First-principles data

cubic BaMoO3, uniaxial strain ∥ [001]: +0.5%
functional: PBEsol
D(E) averaged from about 0.2 eV below to about 0.2 eV above EF: 0.367 states/eV per atom
E(ε) − E(0): 0.147 meV per atom
σ (uniaxial, tension positive): 0.928 GPa

beta1-Cu3Al (Fm-3m), +1.5% uniaxial strain along [111], other dimensions held
functional: MS-PBEl
D(E) averaged from about 0.2 eV below to about 0.2 eV above EF: 0.264 states/eV per atom
⟨vF⟩: 11.88 10⁵ m/s
E(ε) − E(0): 1.358 meV per atom
σ (uniaxial, tension positive): 4.556 GPa

Ti3Cu4 (#139), uniaxial strain ∥ [001]: -0.5%
functional: HSE06
D(E) averaged from about 0.2 eV below to about 0.2 eV above EF: 0.304 states/eV per atom
DOS spin polarization near EF: -4.47 %
maximum atom-resolved spin moment: 0.562 μB
E(ε) − E(0): 0.195 meV per atom
σ (uniaxial, tension positive): -0.710 GPa
experiment: unstrained Ti3Cu4 (I4/mmm): ordered moment = 0.17 μB (single crystal, for Ti, 5 K, single-crystal neutron diffraction)

YZn3Cu2 (Cmmm)
functional: WC
D(E) averaged from about 0.2 eV below to about 0.2 eV above EF: 0.486 states/eV per atom